Computed values

Compound, Space group, System, Method, Remark, Result, experiment
C2 N4 O1 Y2, C2/c, (001)-plane biaxial strain: -0.5%, DFT-PBE, -, "hole effective mass (harmonic mean over directions) 1.536 m_e; strain energy 0.454 meV/atom; average in-plane normal stress (+ tensile, − compressive) -1.027 GPa", -
As1 Bi1 Ga1 In1, Pmm2, -, PET-OMAD-S (machine-learned potential), -, VRH shear modulus G 17.87 GPa; VRH-averaged elastic modulus E 47.38 GPa, -
Ba1 La1 O6 Ru1 Sr1, R3, (0001)-plane biaxial strain: -1.5%, DFT-PBE, -, εzz (z normal to the (0001) plane) 1.576 %, -
GaSb (gallium antimonide), Pa-3, at p = 2 GPa, DFT-PBEsol, -, density of states within about 0.4 eV of the Fermi energy 0.204 states/eV per atom; relative enthalpy ΔH vs. the R-3m polymorph -164.1 meV/atom, -
2H-CuInO2, P63/mmc, -, PET-MAD-S 1.6+D3(BJ) (machine-learned potential), -, lowest ω_opt(Γ) (< 0 if imaginary) 34.28 1/cm, -
In3 O6 Sc1, P-3m1, -, MACE-MPA-0 (machine-learned potential), -, VRH shear modulus G 49.91 GPa; VRH-averaged elastic modulus E 134.5 GPa; elastic stiffness c11 229.9 GPa; elastic stiffness c12 160.1 GPa; elastic stiffness c13 92.50 GPa; elastic stiffness c33 197.3 GPa, -
Cd2 Mg1 O4 Zn1, Cmc2_1, -, DFT-r2SCAN, -, largest O–ligand distance in the first coordination shell 2.236 angstrom, -
ordered chalcopyrite zinc tin phosphide, -, +1.5% strain applied along the [001] axis, DFT-PBEsol, -, average Poisson strain -0.492 %, -
WCo3PtPd3, P-4m2, -, DFT (LDA), -, density of states within about 0.2 eV of the Fermi energy 0.910 states/eV per atom; spin polarization ratio near the Fermi energy -48.25 %; largest local spin magnetic moment μ_spin 1.046 μB, -
FeMn2Pt, Pmmm, -, DFT-r2SCAN, not the ground state; doubtful: it includes the strain energy of another functional's geometry, formation energy 0.15 eV atom⁻¹, -
Bi1 In1 Mn1 Te4, -, two-dimensional structure, DFT-PBE, doubtful, work function 4.94 eV, -
AgPS3, C2/m, -, PET-OMat-S (machine-learned potential), -, mean atomic volume 24.9 A^3/atom, volume = 21.13 Å³/atom (diffraction)
Cd1 O8 Sc4 Zn1, F-43m, -, optB88-vdW, -, average electron effective mass 0.39 m_e, -
RuRhCo2, C2/m, -, DFT-PBE, -, formation energy 0.14 eV atom⁻¹, -
Be5Hf, P6/mmm, -, DFT-r2SCAN, -, computed band gap 0.00 eV, -
Hf3NbO8, Pm-3m, at 1.5 GPa, DFT-PBEsol, "doubtful: the average over energy may be far from the value at the Fermi level itself, and can even change the other way", density of states within about 0.4 eV of the Fermi energy 0.326 states/eV per atom, -
W3Zr4MoSi8, Pm, -, DFT-r2SCAN, -, mean atomic volume 15.8 A^3/atom, -
Nb1 Re1 S4, P-6m2, -, DFT (LDA), -, mean atomic volume 17.2 A^3/atom, -
1H-CaAlSi, -, (0001)-plane biaxial strain: +1%, DFT-r2SCAN, -, "density of states within about 0.2 eV of the Fermi energy 0.318 states/eV per atom; mean Fermi velocity ⟨vF⟩ 6.928 10⁵ m/s; strain energy 2.591 meV/atom; average in-plane normal stress (+ tensile, − compressive) 2.003 GPa", -
Ga2 N1 P1, R3m, -0.8% strain applied along the [0001] axis, MACE-MPA-0 (machine-learned potential), -, strain energy 0.371 meV/atom; longitudinal stress in uniaxial tension (+) or compression (−) -0.965 GPa, -
rock-salt rubidium bromide, -, -, MACE-MPA-0 (machine-learned potential), -, formation energy -1.89 eV atom⁻¹, "formation enthalpy = -394.6 kJ/mol (cubic, 298 K)"
F1 H2 Sc1, P4/mmm, -, DFT-PBEsol, without LO-TO splitting, highest Γ-point phonon frequency 1493 1/cm, -
Mo2 S2 Se1 Te1, P3m1, (0001)-plane biaxial strain: -3%, GW (G₀W₀@LDA), doubtful, computed band gap 0.96 eV, -
ordered PbSe0.5Te0.5, P4mm, +0.5% strain applied along the [001] axis, GLLB-SC, -, computed band gap 1.07 eV, "unstrained PbSe0.5Te0.5 (alloy, Fm-3m): band gap = 0.3 eV (300 K, optical gap)"